Calculated properties

CrBr$_2$Cl (space group P1) was studied in r2SCAN+rVV10, where its maximum local spin moment equals 2.876 μB. Within HSE06, MnVF$_6$ (space group R$\bar{3}$) (remark: doubtful: it relaxed to a cell whose proportions differ from the given one's by over 8%) is found to have a maximum local spin moment of 4.457 μB. MoVTe$_4$ (space group P$\bar{6}$m2) (uniaxial strain ∥ [1$\bar{1}$00]: -3%) was studied in B3LYP, where its maximum local spin moment equals 1.317 μB. MoN$_2$F$_4$ (space group P$\bar{1}$) (uniaxial strain ∥ [100]: -1.6%) was studied in LDA+SOC, where its maximum local spin moment equals 1.679 μB and its highest atom-resolved orbital moment m$_L$ in absolute value equals 0.183 μB. K2MnCl4Br2 (space group I4/mmm) (+2.4% biaxial strain in the (001) plane) was studied in HSE06, where its maximum local spin moment equals 3.328 μB, its elastic strain energy equals 1.825 meV atom⁻¹ and its average of the two in-plane principal stresses (tension taken as positive) equals 0.391 GPa. When NiWO4 (P2/c) is measured, the ordered moment is 2.25 μB (for Ni, by neutron diffraction, on a single crystal). NiWO4 (space group P2/c) (+1% biaxial strain in the (001) plane) was studied in PBEsol+U (remark: not the ground state), where its maximum local spin moment equals 1.777 μB. Within TASK, Li$_3$RhO$_4$ (space group Cmmm) (+1% (010) biaxial strain) is found to have a maximum local spin moment of 1.084 μB. VTiTaO$_6$ (space group P4$_2$nm) was studied in LC-ωPBE, where its maximum local spin moment equals 1.649 μB. SrRuTeO$_6$ (space group P312) (pressurized to 20 GPa) was studied in TPSSh, where its maximum local spin moment equals 1.469 μB. Within r2SCAN, AgCuAsO$_4$ (space group I$\bar{4}$) (+4.5% shear deformation between [100] and [001]) is found to have a maximum local spin moment of 0.660 μB, an elastic strain energy of 1.866 meV atom⁻¹ and a τ of 0.985 GPa. Within HSEsol, MnAsSe4 (space group P-1) is found to have a maximum local spin moment of 3.541 μB. half-Heusler GdPdSb was studied in PBEsol, where its maximum local spin moment equals 6.942 μB. Within TASK, Gd3RbTl2S6 (space group C2/m) is found to have a maximum local spin moment of 6.765 μB. MnFeTe$_2$ (space group P$\bar{4}$m2) was studied in N12-SX, where its maximum local spin moment equals 3.291 μB. Within SCAN, L12 Pt$_3$Ni is found to have a maximum local spin moment of 1.015 μB. Within r2SCAN+D3(BJ), rhombohedral Li2RuCl6 (space group R-3) is found to have a maximum local spin moment of 1.413 μB. BaFeRuO$_6$ (space group P312) was studied in MGGAC, where its maximum local spin moment equals 2.605 μB. PbMn$_2$I$_6$ (space group C2/m) was studied in rVV10, where its maximum local spin moment equals 4.531 μB. Within PBEsol, Cs$_2$KMoBrF$_5$ (space group I4mm) (+1.5% (001) biaxial strain) is found to have a maximum local spin moment of 1.870 μB, an elastic strain energy of 1.359 meV atom⁻¹ and an average of the two in-plane principal stresses (tension taken as positive) of 0.617 GPa. MgNiO$_2$ (space group I4$_1$/amd) (-1% (001) biaxial strain) was studied in r2SCAN (remark: not the ground state), where its maximum local spin moment equals 1.686 μB, its elastic strain energy equals 2.329 meV atom⁻¹ and its average of the two in-plane principal stresses (tension taken as positive) equals -4.160 GPa. YCrF$_6$ (space group R$\bar{3}$) (-4.5% (0001) biaxial strain) was studied in WC, where its maximum local spin moment equals 2.691 μB. RuAlCl$_6$ (space group R$\bar{3}$m) (uniaxially strained by +2% along [0001], zero transverse strain) was studied in sX-LDA (remark: not the ground state), where its maximum local spin moment equals 0.988 μB. NiSnF$_6$ (space group R$\bar{3}$) (pressurized to 5 GPa) was studied in PBEsol, where its maximum local spin moment equals 1.678 μB. europium oxide chloride (space group R$\bar{3}$m) was studied in r2SCAN, where its maximum local spin moment equals 6.047 μB.